Within DFT-LDA, a neutral Sb-site vacancy in L-SbOF (24-atom cell) is found to have a M_tot per cell of 1 Bohr magnetons and a largest local magnetic moment (spin contribution) of 0.229 Bohr magnetons.
P incorporated on the Si sublattice (next to 2 C) in CSi3 [P-4m2] (1 in 24) was studied in DFT (PBEsol), where its length of lattice vector a equals 3.416 Å, its lattice parameter c equals 4.971 Å, its average distance from the dopant site to its 2 nearest neighbors equals 1.929 Å and its relative change in mean atomic volume equals -0.343 %.
Within PBE+D3(BJ), Cr incorporated on the Mo sublattice in WMoS3Se [P3m1] (1 in 4) (remark: doubtful) is found to have a length of lattice vector a of 3.170 Å, a lattice parameter c of 12.23 Å, an average distance from the dopant site to its 6 nearest neighbors of 2.328 Å and a relative change in mean atomic volume of -1.079 %.
GeSiN2O [Cc] was studied in DFT (PBEsol), where its static relative permittivity equals 6.8.
the (110) anatase-type ZrO2 surface [I41/amd] (4.2 Å film) was studied in DFT (PBEsol), where its ionization potential equals 5.29 eV.
F incorporated on the O sublattice in quartz (SiO2) [P3221] (1 in 18) was studied in r2SCAN meta-GGA (remark: doubtful: the result may have an error that comes from the set-up or the analysis), where its average distance from the dopant site to its 2 nearest neighbors equals 2.071 Å.
Within HSE06@PBE, a 2D slab of CdGeI4 [Pm] (1 layer) is found to have a calculated band-gap energy of 2.68 eV.
Sb substituting for Se (next to 2 Mo and 1 W) in a sheet of W2MoS4Se2 (1 in 6) was studied in DFT-LDA (remark: doubtful: it includes the strain energy of another functional's geometry), where its ΔE_sub equals 2.16 eV.
Hf2Sn2Te3SSe4 [P1] was studied in DFT (PBEsol) (remark: doubtful: it includes the strain energy of another functional's geometry), where its enthalpy of mixing ΔH_mix from the C2 end members HfSnS2Se2 and HfSnTe2Se2 equals 2.203 meV/atom.
Within SevenNet-l3i5 (machine-learned potential), Ti2ZrNbO8 [C222] is found to have a formation energy per atom of -2.94 eV/atom.
Within RPBE, Rb substituting for K in KBi2 [I41/amd] (under +3.6% of biaxial strain in the (001) plane, 1 in 8) (remark: doubtful) is found to have a near-Fermi-level density of states (DOS, window half-width ≈ 0.4 eV) of 0.465 states/eV per atom.
Within PET-MAD-S 1.6 (machine-learned potential), ZrTiSi2 [P21/m] is found to have an atomic volume of 16.3 Å³ per atom.
Within DFT-LDA, the (10-10) surface of NaHg2 [P6/mmm] (4.5 Å film) (remark: doubtful) is found to have a near-Fermi-level density of states (DOS, window half-width ≈ 0.2 eV) of 0.290 states/eV per atom.
Within HSE06 hybrid DFT, Sb2Se2Te [R-3m] is found to have a calculated band-gap energy of 0.64 eV.
Within PBE+D3(BJ), a sheet of Hf2ZrSe3Te3 [Cm] (2 layers) is found to have a near-Fermi-level density of states (DOS, window half-width ≈ 0.2 eV) of 0.185 states/eV per atom.
the (010) CoNiGeSi surface [P21/m] (9.7 Å film) was studied in r2SCAN meta-GGA (remark: doubtful: it includes the strain energy of another functional's geometry), where its E_surf equals 1.94 J/m2.
A 2D slab of TiPtSe2Te2 [Pm] (2 layers) was studied in r²SCAN+D3(BJ), where its energy of cleavage equals 0.45 J/m2.
A neutral Sn-site vacancy in SnSiC2 [P63mc] (32-atom cell) was studied in WC (remark: doubtful: the moment doesn't fit the electron count, so bands are partly filled on this k-mesh), where its M_tot per cell equals 0.964 Bohr magnetons and its largest local magnetic moment (spin contribution) equals 0.547 Bohr magnetons.
Within DFT-LDA, a sheet of InSb3Se3Te3 [Cm] (2 layers) (remark: doubtful) is found to have an ionization potential of 5.56 eV.
the (110) CuSn4 surface [Ccce] (5.7 Å film) was studied in PET-OMat-S (machine-learned potential), where its E_surf equals 0.35 J/m2.
TiZrCN [R3m] was studied in DFT-LDA, where its near-Fermi-level density of states (DOS, window half-width ≈ 0.4 eV) equals 0.284 states/eV per atom.
Within rVV10, Cl substituting for S in Cd2SSe [P4/nmm] (1 in 8) is found to have a near-Fermi-level density of states (DOS, window half-width ≈ 0.4 eV) of 0.076 states/eV per atom.
Within rev-vdW-DF2, BN [Fmm2] is found to have an atomic volume of 8.9 Å³ per atom. In the lab, BN (F-43m) shows a volume of 5.91 Å³/atom (diffraction).
Within DFT-LDA, the (11-20) KNaF2 surface [R-3m] (8.7 Å film) (remark: doubtful: it includes the strain energy of another functional's geometry) is found to have an E_surf of 0.57 J/m2.
Nb incorporated on the Hf sublattice (site 1 of 2) in Hf3TiN4 [Pmmm] (1 in 12) was studied in MACE-MPA-0 (machine-learned potential), where its ΔE_sub equals 1.46 eV.
CaCu5-type LaCu5 was studied in PBE+D4, where its near-Fermi-level density of states (DOS, window half-width ≈ 0.4 eV) equals 0.594 states/eV per atom.
A neutral Ge-site vacancy in zinc blende SiGe (54-atom cell) was studied in revPBE (remark: doubtful), where its M_tot per cell equals 0.250 Bohr magnetons and its largest local magnetic moment (spin contribution) equals 0.018 Bohr magnetons.
Within DFT (PBE), the (11-20) surface of BeSnAs2 [R3m] (5.9 Å film) is found to have an electron work function of 5.07 eV.
Within DFT (PBEsol), a neutral Fe antisite on the Ru site in L21 Ru2FeSn (32-atom cell) is found to have a near-Fermi-level density of states (DOS, window half-width ≈ 0.4 eV) of 0.731 states/eV per atom, a spin polarization near the Fermi level of 17.52 %, a M_tot per cell of 33.64 Bohr magnetons and a largest local magnetic moment (spin contribution) of 3.025 Bohr magnetons.
Within EAM (force field), CuAl3 [Pm-3m] is found to have an atomic volume of 15.6 Å³ per atom.
Bi2Te3 [R-3m] was studied in PBE+D3(BJ), where its length of lattice vector a equals 4.378 Å, its lattice parameter c equals 30.20 Å, its mass density equals 7.957 g/cm3, its mean nearest-neighbor separation equals 3.100 Å and its average interlayer spacing equals 10.07 Å. Experimentally, it has a = 4.38, c = 30.36 Å (trigonal, layered) and a density of 7.85 g/cm³ (rhombohedral).
Within DFT (PBE), Mg2CdZnO4 [P3m1] is found to have an atomic volume of 13.4 Å³ per atom.